{"compound": "C40 VSi2", "space_group": "P6222", "method": "DFT (PBEsol)", "remark": "without LO-TO splitting", "highest zone-center phonon frequency [cm-1]": 427}
{"compound": "Ti₂WC₂Si", "space_group": "P3m1", "method": "r²SCAN+SOC", "calculated band gap [eV]": 0.00}
{"compound": "MnFeNiGa", "space_group": "F4̄3m", "system": "at 10 GPa", "method": "DFT (PBEsol)", "lowest optical phonon at the zone centre (negative if imaginary) [cm⁻¹]": 232.7}
{"compound": "WNi₂Ag", "space_group": "P4/mmm", "method": "r2SCAN meta-GGA", "density [g/cm³]": 12.66, "mean distance to the nearest neighbour [Å]": 2.615, "lattice constant a [Å]": 2.696, "lattice constant c [Å]": 7.381, "mean distance from the Ag site to its 12 nearest neighbours [Å]": 2.712}
{"compound": "WAlO₄", "space_group": "Cmmm", "method": "r2SCAN meta-GGA", "formation energy [eV/atom]": -2.66}
{"compound": "Al4ZrSiO10", "space_group": "Amm2", "method": "r2SCAN meta-GGA", "static dielectric constant": 23.5}
{"compound": "Ba4SiP", "space_group": "P4/mmm", "method": "GAM", "density of states within about 0.2 eV of the Fermi level [states/eV per atom]": 0.649}
{"compound": "RuPSe", "space_group": "P2₁/c", "method": "rev-vdW-DF2", "volume [Å³/atom]": 16.7}
{"compound": "ordered In₀.₈₇₅Al₀.₁₂₅As", "space_group": "R3m", "method": "PET-MAD-S 1.6+D3(BJ) (machine-learned potential)", "formation energy [eV/atom]": -0.39}
{"compound": "KNbO₃", "space_group": "Amm2", "system": "-1.6% biaxial strain in the (010) plane", "method": "r2SCAN meta-GGA", "volume [Å³/atom]": 12.7, "measured": "unstrained KNbO3 (Amm2): volume = 12.94 Å³/atom (diffraction)"}
{"compound": "KInSe", "space_group": "Cmcm", "method": "r2SCAN meta-GGA", "shear modulus (Hill average) [GPa]": 14.40, "Young's modulus (Hill average) [GPa]": 36.69, "Poisson's ratio (Hill average)": 0.274, "longitudinal speed of sound in a polycrystal [km/s]": 3.368, "transverse speed of sound in a polycrystal [km/s]": 1.878}
{"compound": "L12-ordered Au₃Cu", "system": "-2% biaxial strain in the (110) plane", "method": "r2SCAN meta-GGA", "remark": "doubtful: the k-mesh, or the interpolation on it, may be too coarse", "density of states within about 0.2 eV of the Fermi level [states/eV per atom]": 0.289, "mean Fermi velocity [10⁵ m/s]": 9.114}
{"compound": "WO3", "space_group": "P-421m", "system": "-1.5% biaxial strain in the (100) plane", "method": "vdW-DF-C09", "remark": "doubtful: the cells may differ in a second way, such as a distortion that only some of them made, so their differences needn't come from the stated change", "energy relative to the unstrained cell [meV/atom]": -7.127}
{"compound": "ScInS2", "space_group": "P63/mmc", "method": "HSE06 hybrid DFT", "lattice constant a [Å]": 3.738, "lattice constant c [Å]": 14.94, "density [g/cm³]": 4.113, "mean distance to the nearest neighbour [Å]": 2.731, "shortest distance from S to its first shell of neighbours [Å]": 2.590, "longest distance from S to its first shell of neighbours [Å]": 2.590}
{"compound": "TiPdGe", "space_group": "F4̄3m", "method": "DFT (PBEsol)", "remark": "without LO-TO splitting", "highest zone-center phonon frequency [cm-1]": 249}
{"compound": "Ti4AuSiC2", "space_group": "P-6m2", "method": "DFT-LDA", "formation energy [eV/atom]": -0.81}